Compound  Space group  Case  Theory  Result  experiment
roquesite (copper indium sulfide)  -  +3% uniaxial deformation along [100]  PBEsol  lattice constant c 10.92 Å; crystal density 4.816 g/cm3; average nearest-neighbour interatomic distance 2.339 Å; min. Cu–1NN distance 2.287 Å; longest Cu–neighbour distance in the first coordination sphere 2.291 Å; ⟨ε⊥⟩ -1.180 %  unstrained CuInS2 (I-42d): a = 5.523, c = 11.125 Å (single crystal, powder X-ray diffraction); unstrained CuInS2 (chalcopyrite, I-42d): density 4.75 g/cm³
Li2PtH6  Fm-3m  +1% uniaxial strain along [110]  GLLB-SC  calculated bandgap 4.7 eV  -